First-principles data

With DFT (PBE), we obtain for ordered In0.5Ga0.5Te in I222 (-1% biaxial strain in the (010) plane) a length of lattice vector a of 6.936 Å, a lattice constant b of 8.465 Å, a unit-cell parameter c of 8.405 Å, a mass density of 5.919 g cm⁻³, a ⟨d_NN⟩ of 2.905 Å and a minimum distance from Ga to its nearest neighbors of 2.692 Å. Calculations on CuZn3Sn2 in Pmm2 (+0.5% biaxial strain in the (100) plane) with SevenNet-0 (machine-learned potential) yield an E(ε) − E(0) of 0.122 meV/atom and a mean in-plane stress (negative in compression) of 0.211 GPa. With DFT (PBE), we obtain for MgZn2O3 in Cmc21 (Cmc21 order with 56% unlike pairs) a mass density of 4.562 g cm⁻³, a ⟨d_NN⟩ of 1.992 Å, a length of lattice vector a of 3.300 Å, a lattice constant b of 17.05 Å and a unit-cell parameter c of 5.255 Å. With r2SCAN meta-GGA, we obtain for rhenium ditelluride in P-3m1 a magnetic moment per atom of 0.48 μ_B/atom. With PET-OMat-S (machine-learned potential), we obtain for Al2GaSb2As in P3m1 a Voigt–Reuss–Hill shear modulus of 29.74 GPa, a Young's modulus (Voigt–Reuss–Hill average) of 74.57 GPa, a single-crystal elastic constant C11 of 93.45 GPa, a single-crystal elastic constant C12 of 31.07 GPa, a single-crystal elastic constant C13 of 24.57 GPa and a single-crystal elastic constant C33 of 107.0 GPa. With DFT (PBE), we obtain for InScO3 in R32 a mean atomic volume of 12.6 Å³ per atom. When BiI (C2/m) is measured, the band gap is 0.17 eV (roughly, a direct gap, at 80 K, by angle-resolved photoemission, on a single crystal). With HSE06@PBE, we obtain for α-bismuth(I) iodide (started as C2/m (form 2)) a calculated E_gap of 0.92 eV. Calculations on ordered Cd0.5Hg0.5Te in P3m1 (at 2 GPa) with DFT-LDA yield a length of lattice vector a of 4.487 Å, a unit-cell parameter c of 7.367 Å, a mass density of 7.346 g cm⁻³, a ⟨d_NN⟩ of 2.750 Å, a minimum distance from Hg to its nearest neighbors of 2.756 Å and a maximum distance from Hg to its first-shell neighbors of 2.761 Å. With DFT-LDA, we obtain for GeSi2N4 in Pm a hole effective mass m_h* harmonically averaged over directions of 1.181 m₀. Calculations on Cr6CoCu in P-6m2 with WC yield an electronic DOS in a window of about ±0.2 eV centered on the Fermi energy of 1.506 states/eV per atom, a spin polarisation near the Fermi level of -13.85 % and a maximum atom-resolved spin moment of 0.653 Bohr magnetons. With DFT (PBEsol), we obtain for CdMnSeTe in Cm (-1.5% biaxial strain in the (001) plane) (remark: doubtful: the gap is so narrow that the bands may be crossed or inverted) a calculated E_gap of 0.11 eV. With PBE+D3, we obtain for In2GeSiO7 in Cm (-2% biaxial strain in the (001) plane) a calculated E_gap of 2.49 eV. With revPBE, we obtain for an ultrathin sheet of ordered NbSe1.5S0.5 an electronic DOS in a window of about ±0.2 eV centered on the Fermi energy of 0.810 states/eV per atom. With rSCAN, we obtain for NbW3S8 in Pmm2 (at 8 GPa) an electronic DOS in a window of about ±0.4 eV centered on the Fermi energy of 0.210 states/eV per atom. With DFT (PBE), we obtain for ordered MgSe0.25Te0.75 in Cm (+1.5% biaxial strain in the (001) plane) an E(ε) − E(0) of 2.009 meV/atom and a mean in-plane stress (negative in compression) of 0.713 GPa. With rVV10, we obtain for trigonal Ge2Bi2Te5 a mean atomic volume of 32.6 Å³ per atom. With optB88-vdW, we obtain for Pb2Cd3ZnSe6 in P4/mmm (at 2 GPa) an electronic DOS in a window of about ±0.4 eV centered on the Fermi energy of 0.183 states/eV per atom. Calculations on Cs2Sn2BrCl5 in I4/mmm with r2SCAN meta-GGA yield a hole effective mass m_h* harmonically averaged over directions of 0.090 m₀. With PW91, we obtain for WMoGe2Si2 in P4mm an electronic DOS in a window of about ±0.2 eV centered on the Fermi energy of 0.159 states/eV per atom. Calculations on NbWSe4 in P-6m2 (-3% uniaxial strain along [1-100]) with rVV10 yield a calculated E_gap of 0.00 eV. With PET-OMat-S (machine-learned potential), we obtain for MnFeNi6 in P4/mmm a Voigt–Reuss–Hill shear modulus of 93.28 GPa, a Young's modulus (Voigt–Reuss–Hill average) of 236.8 GPa, a single-crystal elastic constant C11 of 243.4 GPa, a single-crystal elastic constant C12 of 132.7 GPa, a single-crystal elastic constant C13 of 135.4 GPa and a single-crystal elastic constant C33 of 244.0 GPa. Calculations on Mg2ZnO3 in C2/m (-3% biaxial strain in the (001) plane) with DFT (PBEsol) yield an effective mass of electrons of 0.31 m₀. With DFT (PBEsol), we obtain for PbCaSb4O12 in P-31m (-2% uniaxial strain along [1-100]) a length of lattice vector a of 5.216 Å, a unit-cell parameter c of 10.46 Å, a mass density of 6.157 g cm⁻³, a ⟨d_NN⟩ of 2.042 Å, a minimum distance from Ca to its nearest neighbors of 2.386 Å and a maximum distance from Ca to its first-shell neighbors of 2.404 Å. Calculations on Ta3VO10 in Pm (on the lattice of Ta3NbO10) with DFT-LDA yield a ⟨d_NN⟩ of 1.865 Å and a mean distance between the vanadium site and the 6 closest atoms of 1.938 Å.